DFT results

According to GW (G0W0@PBE), orthorhombic NaOH (+4.5% biaxial strain in the (001) plane) has a computed E_gap of 5.6 eV.
According to SevenNet-l3i5 (machine-learned potential), an atomically thin sheet of SnO (+1% uniaxial strain along a shortest lattice vector) has a strain energy of 0.069 meV per atom and a uniaxial stress (tension positive) of 0.059 N/m.
According to DFT (PBEsol), Ti4CN2 [I4/mmm] (on the lattice of Hf4CN2) has an average nearest-neighbor distance ⟨d_NN⟩ of 2.184 Å and a mean first-shell distance at the Ti site of 2.251 Å.
When unstrained MgGeO3 (Pbca) is measured, the optical gap is 5.68 eV (polycrystal, 295 K, diffuse reflectance). According to HSE06@PBE, orthorhombic perovskite MgGeO3 (-0.5% biaxial strain in the (001) plane) has a computed E_gap of 4.8 eV.
According to DFT (PBEsol), SiGe [R-3m] has a polycrystalline shear modulus in the Voigt-Reuss-Hill approximation of 56.02 GPa, a modulus of elasticity (Hill average) of 136.6 GPa, a C11 of 163.5 GPa, a C12 of 44.76 GPa and a C13 of 35.45 GPa.
At the Stillinger-Weber (force field) level, Cd2TeS [Cm] shows a cell volume per atom of 29 Å3/atom.
According to revPBE, rock-salt HgO [Fm-3m] has a ΔE relative to the ZB phase of -38.89 meV per atom.
According to r2SCAN+D3(BJ), an atomically thin sheet of InAsS4 has a work function Φ of 6.3 eV.
At the r2SCAN meta-GGA level, Fe2VO5 [Cmcm] shows a magnetic moment per atom of 0.0 μ_B/atom.
At the RPBE level, BiNbN2Cl2 [Cmmm] shows a cell volume per atom of 20 Å3/atom.
At the DFT-LDA level, Ge2BiGaS5 [P3m1] (remark: doubtful: it relaxed to a cell whose proportions differ from the given one's by over 8%) shows a cell volume per atom of 20 Å3/atom.
According to PET-MAD-S 1.6 (machine-learned potential), TiNb2MoN4 [P3m1] (+1% biaxial strain in the (11-20) plane, other dimensions held) has a strain energy of 4.143 meV per atom and a mean biaxial stress (tension positive) of 6.263 GPa.
At the rev-vdW-DF2 level, Ga2SbCl [P-6m2] (at 2 GPa) shows a unit-cell edge length a of 3.525 Å, a lattice parameter c of 18.81 Å, a density of 4.867 g/cm3, an average nearest-neighbor distance ⟨d_NN⟩ of 2.607 Å, a shortest Cl–neighbor distance in the first coordination shell of 2.633 Å and a longest center-to-vertex distance in the Cl coordination polyhedron of 2.633 Å.
According to DFT-LDA, BaSrZr2O6 [Amm2] (+1.5% uniaxial strain along [010], other dimensions held) has a computed min. direct gap of 3.443 eV.
According to r2SCAN meta-GGA, Pb4C3Ge [P-4m2] (+2% biaxial strain in the (001) plane) has a cell volume per atom of 22 Å3/atom.
According to DFT (PBE), MnFe4Co2 [Fmm2] (+0.8% biaxial strain in the (001) plane) has a cell volume per atom of 12 Å3/atom.